NaLi5Sn4 (R3m) by r2SCAN => volume 22 Å³ per atom [expt.: volume = 20.31 Å³/atom (diffraction)]
HfPd4Au3 (I4/mmm) by r2SCAN => volume 16 Å³ per atom
HfRuIrZn (F-43m) by r2SCAN => volume 15 Å³ per atom
Y8PtS3 (P63mc) by r2SCAN+rVV10 => volume 27 Å³ per atom
CaNi2O4 (P2/c) by r2SCAN+U => volume 11 Å³ per atom
Bi2CdHfO6 (R3) by r2SCAN => volume 15 Å³ per atom
YTaPt2Sn2 (Pmn21) by r2SCAN => volume 22 Å³ per atom
Ba7SnBi2O2 (I4/mmm) by r2SCAN+rVV10 => volume 35 Å³ per atom
Ba2MgAl3Sn4 (P-4m2) by r2SCAN => volume 28 Å³ per atom
Rb2BaPaS4 (P2/m) by r2SCAN+rVV10 => volume 31 Å³ per atom
NiIrCuGa (F-43m) by r2SCAN => volume 12 Å³ per atom
K3LuCl6 (R-3) by r2SCAN+rVV10 => volume 31 Å³ per atom
CsLiAmO3 (Cmcm) by r2SCAN => volume 17 Å³ per atom
LaCuIn4 (Cmcm) by r2SCAN => volume 24 Å³ per atom
Ce4SiBr6 (Pbam) by r2SCAN+U => volume 39 Å³ per atom
CsAcGeS4 (P21/m) by r2SCAN+rVV10 => volume 29 Å³ per atom
VCo2Ni (R-3m) by r2SCAN => volume 11 Å³ per atom
Li2SrCaBr6 (R3) by r2SCAN+rVV10 => volume 28 Å³ per atom
FePtSe4 (C2/m) by r2SCAN+rVV10 => volume 20 Å³ per atom
Nb2RhGa3 (P63/mmc) by r2SCAN => volume 15 Å³ per atom
Fr2UO2S2 (C2/m) by r2SCAN+rVV10 => volume 28 Å³ per atom
CsRb2K2P4 (C2/m) by r2SCAN+rVV10 => volume 31 Å³ per atom
SrAgAu2Ga2 (P-3m1) by r2SCAN => volume 21 Å³ per atom
Ba2Mg3Ga2 (C2/m) by r2SCAN => volume 30 Å³ per atom
C5H15B10IO2 (P-1) by r2SCAN+rVV10 => volume 10 Å³ per atom [expt.: volume = 10.59 Å³/atom (173 K, diffraction)]
Ba4Te3Br2 (C2/m) by r2SCAN+rVV10 => volume 46 Å³ per atom
ZrIrCu2 (I4/mmm) by r2SCAN => volume 15 Å³ per atom
Zr4PdPt (P4/mcc) by r2SCAN => volume 20 Å³ per atom
LaMg4Ag2 (Cmmm) by r2SCAN => volume 24 Å³ per atom
Sc3RhGa3Sn2 (P-62m) by r2SCAN => volume 19 Å³ per atom
CdSn2O2IBr (Cm) by r2SCAN+rVV10 => volume 24 Å³ per atom
PuHICl (R3m) by r2SCAN+rVV10 => volume 24 Å³ per atom